| compound | symmetry | case | method | remark | result | experimental value |
|---|---|---|---|---|---|---|
| Tl4PbTe3 | I4/mcm | - | rev-vdW-DF2 | - | atomic volume 33 Å3/atom | volume 31.96 Å³/atom (diffraction) |
| zincblende gallium monoarsenide | F-43m, No. 216 | - | PBE0 | - | T_D 352 K | Debye temperature 344 K (zincblende, 300 K) |
| diamond cubic elemental silicon | - | - | r2SCAN meta-GGA | - | elastic tensor component C33 168 GPa; elastic tensor component C44 81.3 GPa; elastic tensor component C66 81.3 GPa | C33 165.7 GPa (single crystal, literature standard; sample axes, axes 1 and 2 not cube axes), C44 79.62 GPa (cubic, single crystal, 298 K) |
| monoclinic KSi2P3 | C2/c, No. 15 | - | DFT-LDA | - | unit cell dimension a 10.030 Å; lattice parameter b 10.028 Å; cell length c 20.667 Å; unit cell parameter beta 96.94 degrees | - |
| γ′-Fe4N | Pm-3m | - | B3LYP | - | local spin moment on Fe 3.15 μ_B | ordered moment 3 μB (for Fe, corner site, approximate) |
| terbium iron garnet (TbIG) | - | - | MS2 | - | formation enthalpy -2.3 eV per atom | - |
| SmScO3 | Pnma | on the r2SCAN structure | LC-ωPBE | 4f levels left out | calculated smallest direct band-gap energy E_g,dir 11.81 eV | SmScO3 (Pnma): band gap 5.55 eV (film, ellipsometry) |
| tetragonal strontium iron arsenide | I4/mmm, No. 139 | - | PBE0 | - | formation enthalpy -0.7 eV per atom | - |
| monoclinic PrCOB | Cm, No. 8 | - | HSE06 hybrid DFT | 4f levels left out | calculated smallest direct band-gap energy E_g,dir 6.03 eV | - |
| γ′-trinickel aluminide | - | - | OFR2 | - | bulk modulus K 210 GPa | bulk modulus 179 GPa (from single-crystal elastic moduli) |
| beta-MnS | F-43m | - | LAK | - | local spin moment on Mn 4.24 μ_B | ordered moment 5 μB (β, zinc blende, for Mn) |
| orthorhombic samarium monoaluminate | - | - | rev-vdW-DF2 | - | elastic tensor component C33 380 GPa; elastic tensor component C44 141 GPa; elastic tensor component C66 143 GPa | - |
| tetragonal SrMg3SiN4 | I41/a, No. 88 | - | HSEsol | - | calculated electronic band gap 3.9 eV | band gap 3.9 eV |
| tetragonal bismuth(III) oxyiodide | - | - | DFT-LDA | the highest of several in any direction | wavenumber of the LO mode at the zone centre 490 cm⁻¹ | - |
| zincblende aluminium arsenide | - | using the r²SCAN-relaxed structure | DD-r2SCANH with spin-orbit coupling | - | calculated electronic band gap 2.3 eV | band gap 2.16 eV (approximate) |
| Heusler Pd2TiSn | Fm-3m | - | HSE06, corrected for spin-orbit coupling | - | formation enthalpy -0.7 eV per atom | - |